Calculated properties

Compound  Space group  Case  Functional  Remark  Result  experiment
ordered Cd0.75Hg0.25S0.75Se0.25  P4/mmm, no. 123  -  LDA+SOC  -  average DOS within approximately ±0.2 eV of the Fermi level 0.183 states/eV per atom  -
Ti5MoRh4  P4/mmm, no. 123  -  vdW-DF-C09  -  average DOS within approximately ±0.2 eV of the Fermi level 0.890 states/eV per atom  -
YGaF6  Fm-3m, no. 225  -  SevenNet-0 (machine-learned potential)  -  lowest zone-center optical phonon frequency (negative if imaginary) -31.08 1/cm  -
Au2InBi2  P63/mmc, no. 194  at p = 4 GPa  DFT (r2SCAN)  -  lattice parameter a 4.663 Å; cell length c 13.32 Å; ρ_calc 12.27 g/cm^3; ⟨dNN⟩ 2.826 Å; distance from indium to the closest atom in its first coordination shell 3.013 Å; maximum first-shell bond length around indium 3.013 Å  -
Tl2WBr6  Fm-3m  -3% biaxial strain in the (111) plane  r2SCAN+SOC  -  average DOS within approximately ±0.2 eV of the Fermi level 0.932 states/eV per atom; strain energy per atom 7.705 meV atom⁻¹; average of the two in-plane principal stresses (tension taken as positive) -1.491 GPa  -
TiMoNiGa5  Pmm2, no. 25  -  PET-OMat-S (machine-learned potential)  without LO-TO splitting  maximum zone-center phonon frequency (no LO-TO splitting) 293 1/cm  -
gallium antimonide  -  -  DFT (r2SCAN)  -  Hill-averaged shear modulus GH 31.85 GPa; VRH Young's modulus 79.41 GPa; total energy per atom referenced to the wurtzite (B4) structure -12.36 meV atom⁻¹; ν_VRH 0.246; Vickers hardness HV from an empirical formula 4.810 GPa  shear modulus = 34.2 GPa (isotropic average of measured elastic constants), Young's modulus = 85 GPa (polycrystal, 298 K), Poisson's ratio = 0.31 (zincblende), microindentation hardness = 469 kgf/mm²
CoNi3  I4/mmm, no. 139  -  DFT (r2SCAN)  -  net magnetic moment μ 1.00 μB per atom  CoNi3 (alloy, Fm-3m): saturation moment per atom = 0.9625 μB (magnetic induction)
H-type lanthanum disilicate  -  +1.5% strain along the [010] axis, no transverse cell relaxation  hybrid DFT (HSE06)  -  calculated Eg (direct) 6.792 eV  -
GaFe  Pm-3m, no. 221  -  DFT (r2SCAN)  doubtful: it relaxed to a cell whose proportions differ from the given one's by over 8%  V/N 12.9 Å³/atom  GaFe (R-3m): volume = 13.33 Å³/atom (diffraction)
CoPt7  Fm-3m  +2% biaxial strain in the (001) plane  DFT (r2SCAN)  doubtful  net magnetic moment μ 0.55 μB per atom  -
corundum-type gallium oxide  -  [11-20], [1-100] shear strain component = +2.25%  DFT (r2SCAN)  -  ⟨dNN⟩ 1.925 Å; distance from gallium to the closest atom in its first coordination shell 1.920 Å; maximum first-shell bond length around gallium 2.094 Å  -
AgNaZnSiTe4  I-4, no. 82  -  hybrid DFT (HSE06)  -  calculated Eg 1.19 eV  -
NiCo6Al  P4/mmm, no. 123  -  EAM (force field)  -  V/N 11.7 Å³/atom  -
MoPt2Cd  P4/mmm, no. 123  keeping the CrPt2Cd lattice  HISS  -  calculated Eg 0.00 eV  -
Ag2HgSnS3Se  P1, no. 1  -  DFT (PBEsol)  -  ρ_calc 5.952 g/cm^3; ⟨dNN⟩ 2.482 Å  -
FrMnBi  P4/nmm, no. 129  -  SCAN0  -  net magnetic moment μ 0.00 μB per atom  -
WMo2O8  P-3m1, no. 164  +2% biaxial strain parallel to (001)  r2SCAN+rVV10  -  calculated Eg 0.00 eV  -
Fe5CoPt6  Immm  -  PET-OMat-S (machine-learned potential)  -  Hill-averaged shear modulus GH 86.63 GPa; VRH Young's modulus 225.6 GPa; ν_VRH 0.302; polycrystalline longitudinal elastic wave velocity vl 4.510 km s⁻¹; isotropic aggregate VS 2.402 km s⁻¹; Debye temperature derived from elastic moduli 332.3 K  -
CdCeCu2  P63/mmc  -  MACE-MPA-0 (machine-learned potential)  -  C44 27.30 GPa; ν_VRH 0.310; polycrystalline longitudinal elastic wave velocity vl 3.538 km s⁻¹; isotropic aggregate VS 1.858 km s⁻¹; Debye temperature derived from elastic moduli 227.8 K  -
ScZrBi  P4/nmm, no. 129  -  optB86b-vdW+U+SOC  -  average DOS within approximately ±0.2 eV of the Fermi level 0.919 states/eV per atom  -
In5AlP4Sb2  Pm, no. 6  -  DFT (r2SCAN)  doubtful: the gap is so narrow that the bands may be crossed or inverted  calculated Eg 0.08 eV  -
copper germanium selenide  Cm, no. 8  -  DFT (PBEsol)  -  K0 69 GPa  -
Ti4CoNiAl5  Pm, no. 6  -3% equibiaxial strain in (010), other strain components zero  BLYP  -  calculated Eg 0.00 eV  -